Task: estimate the PBEsol result for SnPt₂SeS₂ (C2/m).
Answer: DOS within ~0.4 eV of E_F 0.331 states/eV per atom

Task: estimate the HSE06 result for Al₇NSb₆ (I-4m2).
Answer: calculated E_g 0.76 eV

Q: What does PBEsol give for RuFeP₂ (P2₁/m) (under biaxial strain of +1% in the (001) plane)?
A: The DOS within ~0.2 eV of E_F is 0.488 states/eV per atom, the DOS spin polarization near E_F is -31.48 %, the maximum site-projected spin moment is 0.308 μ_B, the E_strain is 2.867 meV/atom and the average in-plane normal stress (+ tensile, − compressive) is 3.796 GPa.

Q: What does HSE06 give for Ca2NiGa3Al4 (P-4m2) (remark: doubtful: the cell is unstable against strain in DFT)?
A: The second-order elastic constant C11 is 97.15 GPa, the second-order elastic constant C12 is 49.69 GPa, the second-order elastic constant C13 is 48.87 GPa, the second-order elastic constant C33 is 132.1 GPa and the second-order elastic constant C44 is -15.52 GPa.

Task: estimate the HSE06+D3(BJ) result for C₁₈H₁₄N₂S₄ (P2₁/c).
Answer: calculated E_g 2.98 eV

Q: What does PBEsol give for ScRhNiSn (F-43m)?
A: The calculated E_g is 0.00 eV.

Q: What does MACE-MPA-0 (machine-learned potential) give for ScTi3N4 (P63/mmc) (on the lattice of YTi3N4)?
A: The bulk modulus is 179 GPa.

When Zn3P2 (P42/nmc) at ambient pressure is measured, the density is 4.55 g/cm³ (288 to 298 K). When Zn3P2 (tetragonal, P42/nmc) at ambient pressure is measured, a = 8.097, c = 11.45 Å.
Task: estimate the r2SCAN result for alpha-Zn₃P₂ (at 20 GPa).
Answer: length of lattice vector a 7.584 Å, lattice constant c 10.61 Å, crystallographic density D_x 5.618 g/cm^3, mean nearest-neighbour distance 2.244 Å, shortest Zn–X distance (X in the first shell) 2.240 Å and maximum first-shell Zn–neighbour separation r_max 2.418 Å

Experiment gives Fe3Ge (Pm-3m) an ordered moment of 2.2 μB (for Fe, magnetization and Mossbauer spectroscopy).
Task: estimate the PBEsol result for L12 Fe₃Ge (parallel (FM) spin order).
Answer: DOS within ~0.2 eV of E_F 0.776 states/eV per atom, Fermi-surface average of v_F 2.260 10⁵ m/s, DOS spin polarization near E_F -64.24 % and maximum site-projected spin moment 2.098 μ_B

Experimentally, TiFe2Si (full Heusler L2_1, Fm-3m) has a band gap of 0.4 eV (film, 300 K, optical absorption).
Task: estimate the HSE06 result for L21 TiFe₂Si.
Answer: calculated smallest direct gap 2.113 eV

Task: estimate the SOGGA result for TaCu5 (C2/m).
Answer: ΔE_f 0.10 eV atom⁻¹

Q: What does r2SCAN give for ZrNi2In5 (I4/mmm) (+0.5% biaxial strain in the (001) plane)?
A: The ε_⊥ (normal to the (001) plane) is -0.461 %.